| compound | symmetry | system | method | remark | result | experiment |
|---|---|---|---|---|---|---|
| Cu₂Nb₃S₆Te | Amm2 | - | PET-OMAD-S (machine-learned potential) | - | Voigt–Reuss–Hill shear modulus 36.69 GPa; isotropic Young's modulus in the Voigt–Reuss–Hill (VRH) scheme 96.22 GPa; Poisson's ratio (Voigt–Reuss–Hill average) 0.311; longitudinal wave velocity of the polycrystalline aggregate 4.935 km/s; speed of sound (shear waves, polycrystal) 2.583 km/s; Debye temperature (elastic) 326.6 K | - |
| Ca3PbSe | Pm-3m | at 1 GPa | RPBE+D3 | doubtful: differences from other cells or methods may come from unequal k-meshes, smearings or other settings | Voigt–Reuss–Hill shear modulus 23.65 GPa; isotropic Young's modulus in the Voigt–Reuss–Hill (VRH) scheme 58.12 GPa; elastic stiffness c11 91.29 GPa; elastic stiffness c12 7.93 GPa; elastic stiffness c44 15.88 GPa; Poisson's ratio (Voigt–Reuss–Hill average) 0.229 | - |
| Cd₄S₃Te | P3m1 | - | Stillinger-Weber (force field) | - | Voigt–Reuss–Hill shear modulus 32.95 GPa; isotropic Young's modulus in the Voigt–Reuss–Hill (VRH) scheme 82.71 GPa; elastic stiffness c11 101.0 GPa; elastic stiffness c12 35.17 GPa; elastic stiffness c13 31.63 GPa; elastic stiffness c33 107.5 GPa | - |
| Mg2GeSiO6 | R3 | - | SevenNet-0+D3(BJ) (machine-learned potential) | - | Voigt–Reuss–Hill shear modulus 99.87 GPa; isotropic Young's modulus in the Voigt–Reuss–Hill (VRH) scheme 252.7 GPa; elastic stiffness c11 368.6 GPa; elastic stiffness c12 140.8 GPa; elastic stiffness c13 79.71 GPa; elastic stiffness c33 298.1 GPa | - |
| SrSnPCl | R3m | - | PET-OMat-S (machine-learned potential) | doubtful: it relaxed to a cell whose proportions differ from the given one's by over 8% | Voigt–Reuss–Hill shear modulus 15.95 GPa; isotropic Young's modulus in the Voigt–Reuss–Hill (VRH) scheme 38.47 GPa; elastic stiffness c11 53.71 GPa; elastic stiffness c12 15.13 GPa; elastic stiffness c13 9.45 GPa; elastic stiffness c33 30.18 GPa | - |
| Al₅PAs₄ | R3m | - | GFN1-xTB (tight binding) | - | Voigt–Reuss–Hill shear modulus 29.46 GPa; isotropic Young's modulus in the Voigt–Reuss–Hill (VRH) scheme 77.18 GPa; elastic stiffness c11 114.7 GPa; elastic stiffness c12 48.31 GPa; elastic stiffness c13 40.20 GPa; elastic stiffness c33 122.5 GPa | - |
| alpha-PbO2-type ZnF₂ | - | - | DFT (PBEsol) | - | Voigt–Reuss–Hill shear modulus 33.04 GPa; isotropic Young's modulus in the Voigt–Reuss–Hill (VRH) scheme 89.63 GPa; Poisson's ratio (Voigt–Reuss–Hill average) 0.356; longitudinal wave velocity of the polycrystalline aggregate 5.429 km/s; speed of sound (shear waves, polycrystal) 2.565 km/s; Debye temperature (elastic) 381.9 K | ZnF2 (rutile, P42/mnm): shear modulus = 39.33 GPa (298 K, Hill average of single-crystal constants, ultrasonic pulse), Poisson's ratio = 0.334 (296 K, Hill average from single-crystal elastic constants, ultrasonic pulse), longitudinal speed of sound = 5.737 km/s (298 K, Hill average of single-crystal constants, ultrasonic pulse), transverse speed of sound = 2.818 km/s (298 K, Hill average of single-crystal constants, ultrasonic pulse), Debye temperature = 294 K (from Moessbauer effect, Zn-67 Moessbauer) |
| ReSTe | F4̄3m | - | DFT (PBEsol) | - | Voigt–Reuss–Hill shear modulus 46.52 GPa; isotropic Young's modulus in the Voigt–Reuss–Hill (VRH) scheme 117.2 GPa; elastic stiffness c11 134.7 GPa; elastic stiffness c12 54.33 GPa; elastic stiffness c44 51.29 GPa; Poisson's ratio (Voigt–Reuss–Hill average) 0.259 | - |
| CoPtGeSi | Pmn2₁ | - | MACE-MPA-0 (machine-learned potential) | - | Voigt–Reuss–Hill shear modulus 70.07 GPa; isotropic Young's modulus in the Voigt–Reuss–Hill (VRH) scheme 183.9 GPa | - |
| Ag | - | - | MACE-MPA-0 (machine-learned potential) | - | Voigt–Reuss–Hill shear modulus 26.25 GPa; isotropic Young's modulus in the Voigt–Reuss–Hill (VRH) scheme 71.20 GPa; elastic stiffness c11 100.4 GPa; elastic stiffness c12 73.58 GPa; elastic stiffness c44 41.02 GPa | shear modulus = 30.3 GPa (fcc), Young's modulus = 83 GPa (polycrystal, annealed, commercial purity), C11 = 124 GPa (fcc, 298 K), C12 = 97.3 GPa (0 K, adiabatic), C44 = 46.1 GPa (A1, single crystal, 298 K, adiabatic) |
| ScYN2 | C2/m | - | SevenNet-l3i5 (machine-learned potential) | - | Voigt–Reuss–Hill shear modulus 116.3 GPa; isotropic Young's modulus in the Voigt–Reuss–Hill (VRH) scheme 285.5 GPa | - |
| K₂CdZnP₂ | P6̄m2 | - | DFT (PBEsol) | - | Voigt–Reuss–Hill shear modulus 23.95 GPa; isotropic Young's modulus in the Voigt–Reuss–Hill (VRH) scheme 58.87 GPa; elastic stiffness c11 108.1 GPa; elastic stiffness c12 39.91 GPa; elastic stiffness c13 10.48 GPa | - |
| ScInN₂ | P3m1 | - | DFT (PBE) | - | Voigt–Reuss–Hill shear modulus 47.91 GPa; isotropic Young's modulus in the Voigt–Reuss–Hill (VRH) scheme 128.0 GPa; elastic stiffness c11 211.3 GPa; elastic stiffness c12 109.9 GPa; elastic stiffness c13 93.97 GPa | - |
| GeSi₃ | P4̄m2 | - | LAK | - | Voigt–Reuss–Hill shear modulus 70.25 GPa; isotropic Young's modulus in the Voigt–Reuss–Hill (VRH) scheme 167.1 GPa; elastic stiffness c11 191.6 GPa; elastic stiffness c12 24.28 GPa; elastic stiffness c13 53.20 GPa | - |
| HfSSe | P3m1 | - | PBE+D3(BJ) | - | Voigt–Reuss–Hill shear modulus 27.68 GPa; isotropic Young's modulus in the Voigt–Reuss–Hill (VRH) scheme 66.93 GPa; elastic stiffness c11 132.7 GPa; elastic stiffness c12 25.68 GPa; elastic stiffness c13 8.79 GPa | - |
| rocksalt GeSe | - | - | PET-OMat-S (machine-learned potential) | - | Voigt–Reuss–Hill shear modulus 31.67 GPa; isotropic Young's modulus in the Voigt–Reuss–Hill (VRH) scheme 78.01 GPa; elastic stiffness c11 136.6 GPa; elastic stiffness c12 4.37 GPa; elastic stiffness c44 18.39 GPa; Poisson's ratio (Voigt–Reuss–Hill average) 0.232 | - |
| AlSb | F-43m | - | PBEsol+D3(BJ) | - | Voigt–Reuss–Hill shear modulus 28.81 GPa; isotropic Young's modulus in the Voigt–Reuss–Hill (VRH) scheme 74.15 GPa; elastic stiffness c11 84.14 GPa; elastic stiffness c12 44.86 GPa; elastic stiffness c44 37.25 GPa | shear modulus = 31.9 GPa, Young's modulus = 83 GPa (polycrystal, 298 K), C11 = 87.69 GPa (single crystal, 298 K), C12 = 44.2 GPa (single crystal, 298 K, adiabatic), C44 = 40.76 GPa (single crystal, 298 K) |
| tetragonal Cu₂HgI₄ | - | - | PET-OMAD-S (machine-learned potential) | - | Voigt–Reuss–Hill shear modulus 8.34 GPa; isotropic Young's modulus in the Voigt–Reuss–Hill (VRH) scheme 21.70 GPa; elastic stiffness c11 26.77 GPa; elastic stiffness c12 18.24 GPa; elastic stiffness c13 13.51 GPa; elastic stiffness c33 22.29 GPa | - |
| Cu | - | - | MACE-MPA-0 (machine-learned potential) | - | Voigt–Reuss–Hill shear modulus 45.76 GPa; isotropic Young's modulus in the Voigt–Reuss–Hill (VRH) scheme 122.9 GPa; elastic stiffness c11 157.6 GPa; elastic stiffness c12 117.4 GPa; elastic stiffness c44 78.57 GPa | shear modulus = 45 GPa (291 K), Young's modulus = 125 GPa (annealed), C11 = 168.4 GPa (single crystal, 300 K), C12 = 124.9 GPa (fcc), C44 = 74.64 GPa (fcc, 300 K, electromagnetic acoustic resonance) |
| HfVN₂ | R3̄m | - | PET-OMAD-S (machine-learned potential) | - | Voigt–Reuss–Hill shear modulus 140.1 GPa; isotropic Young's modulus in the Voigt–Reuss–Hill (VRH) scheme 356.2 GPa; elastic stiffness c11 440.8 GPa; elastic stiffness c12 163.3 GPa; elastic stiffness c13 193.3 GPa; elastic stiffness c33 363.6 GPa | - |
| CdZnO2 | P-4m2 | - | DFT (LDA) | - | Voigt–Reuss–Hill shear modulus 23.31 GPa; isotropic Young's modulus in the Voigt–Reuss–Hill (VRH) scheme 66.20 GPa; elastic stiffness c11 185.7 GPa; elastic stiffness c12 91.18 GPa; elastic stiffness c13 133.0 GPa; elastic stiffness c33 161.4 GPa | - |
| FeCoPtNi | Pmmm | - | PET-OMat-S (machine-learned potential) | - | Voigt–Reuss–Hill shear modulus 96.43 GPa; isotropic Young's modulus in the Voigt–Reuss–Hill (VRH) scheme 245.1 GPa; Poisson's ratio (Voigt–Reuss–Hill average) 0.271; longitudinal wave velocity of the polycrystalline aggregate 4.984 km/s; speed of sound (shear waves, polycrystal) 2.795 km/s; Debye temperature (elastic) 400.2 K | - |
| Cu2InAlO4 | P-31m | - | SevenNet-l3i5 (machine-learned potential) | - | Voigt–Reuss–Hill shear modulus 53.31 GPa; isotropic Young's modulus in the Voigt–Reuss–Hill (VRH) scheme 143.1 GPa; Γ-point frequency of the computational cell's topmost phonon branch 734.0 cm-1; energy relative to the P3̄m1 ordering -48.51 meV atom⁻¹ | - |
| Ti₃Mo₃Si₅ | Cm | - | PET-OMAD-S (machine-learned potential) | - | Voigt–Reuss–Hill shear modulus 66.51 GPa; isotropic Young's modulus in the Voigt–Reuss–Hill (VRH) scheme 175.3 GPa; Poisson's ratio (Voigt–Reuss–Hill average) 0.318; longitudinal wave velocity of the polycrystalline aggregate 6.546 km/s; speed of sound (shear waves, polycrystal) 3.383 km/s; Debye temperature (elastic) 458.7 K | - |